First-principles data

## caesium dibromochloride (CsBr₂Cl) [No. 26]
HSE06 results
computed least direct gap: 3.39 eV

## Li2Tl2SiO4 [I-42m]
HSE06 results
computed least direct gap: 3.90 eV

## rubidium tribromide (RbBr₃) [No. 166]
r2SCAN results
computed least direct gap: 2.47 eV

## RbMoAsO6 [Ima2]
HSE06 results
computed least direct gap: 3.55 eV

## dilithium carbonate (Li₂CO₃) [No. 36]
HSE06 results
computed least direct gap: 7.43 eV
experimental value: Li2CO3 (C2/c): optical gap = 7.5 eV (roughly, between 7.1 and 7.6 eV by the onset's assumed shape, at 295 K, by reflection electron energy loss spectroscopy)

## BaInGeH [No. 156]
HSE06 results
computed least direct gap: 0.79 eV

## β-manganese(IV) oxide
r²SCAN+U results
computed least direct gap: 0.72 eV
experimental value: band gap = 0.26 eV (β)

## Li₄(OH)₂Se [No. 12]
HSE06 results
computed least direct gap: 3.81 eV

## rubidium germanium trichloride (RbGeCl₃) [No. 11]
r²SCAN+rVV10 results
computed least direct gap: 3.99 eV
experimental value: optical gap = 3.9 eV (powder, UV-visible absorption edge)

## radium carbonate (RaCO₃) [No. 160]
HSE06 results
computed least direct gap: 6.07 eV

## Zr4O2N3F3 [P1]
r²SCAN+D4 results
computed least direct gap: 3.18 eV

## Mg₂NbN₃ [No. 2]
HSE06 results
computed least direct gap: 2.33 eV

## rutile tin(IV) oxide [No. 136]
HSE06 results
computed least direct gap: 2.92 eV
experimental value: band gap = 3.6 eV (bulk)

## BaHf(BO3)2 [R-3]
HSE06 results
computed least direct gap: 6.61 eV

## AlTeBr₃Cl₄ [No. 198]
HSE06+D3 results
computed least direct gap: 3.95 eV
density: 3.01 g/cm³

## NaLuGeS4 [P21]
r2SCAN results
computed least direct gap: 2.78 eV